Simulation summary

Within MACE-MPA-0 (machine-learned potential), MgCd2ZnS3O in Pm, #6 is found to have a bulk modulus of 48 GPa.

A Ge atom occupying an In lattice site (site 2 of 2) in ordered In2S2.5Se0.5 in C2, #5 (1 of 16 replaced) was studied in DFT (r2SCAN), where its lattice constant a equals 11.53 Å, its lattice constant b equals 6.625 Å, its lattice constant c equals 7.139 Å, its mean distance from the doped site to its 6 nearest neighbours equals 2.590 Å and its change in volume per atom equals -0.405 %.

Within MACE-MPA-0 (machine-learned potential), the (11-20) face of antimony arsenide (SbAs) in R3m, #160 (18.3-Å-thick slab) is found to have a surface energy of 0.48 J/m2.

Within DFT-PBEsol, ZnAl2 (001) in Immm, #71 (8.5-Å-thick slab) is found to have a surface energy of 1.07 J/m2.

A neutral S vacancy in galena (PbS) in Fm-3m (32-atom cell) was studied in hybrid DFT (HSE06), where its net spin moment of the cell equals 0.000 μB and its largest spin moment on one atom equals 0.000 μB.

The (0001) face of titanium carbide (TiC) in P63/mmc, #194 (12.9-Å-thick slab) was studied in DFT-PBE, where its surface energy equals 1.72 J/m2. Measurements on TiC (Fm-3m) find a mean surface energy of 1.19 J/m² (face).

ordered Cd0.5Zn0.5Se in R3m, #160 was studied in revPBE+D3(BJ), where its theoretical smallest direct gap equals 0.737 eV. As measured, Cd0.5Zn0.5Se (alloy, F-43m) has a band gap of 2.1 eV (experimental value quoted from Adachi's 2009 compilation).

Within PET-OMat-S+D3(BJ) (machine-learned potential), an As atom occupying a Te lattice site in BiSbSe2Te in R3m, #160 (1 of 7 replaced) is found to have a substitution energy of 0.54 eV.